Crystal, Space group, System, Method, Remark, Result, lab value
MgLa2SiO6, #148, -, LDA+U, without LO-TO splitting, ω_max(Γ) 781 cm⁻¹, -
orthorhombic BaSi2, Pnma, +0.5% uniaxial strain along [001], AM05, -, computed lowest direct band-gap energy E_dir 0.949 eV, "BaSi2 (Pnma): smallest direct gap 1.39 eV (film, 500 nm, 295 K, direct absorption edge from photocurrent spectrum)"
magnesium zinc lead bromide MgZnPb2Br8, #12, -, r2SCAN, doubtful: it includes the strain energy of another functional's geometry, formation energy referenced to the P2/m phases of MgPbBr4 and ZnPbBr4 0.629 meV/atom, -
CaLaNS, #160, -, PET-MAD-S 1.6 (machine-learned potential), without LO-TO splitting, ω_max(Γ) 386 cm⁻¹, -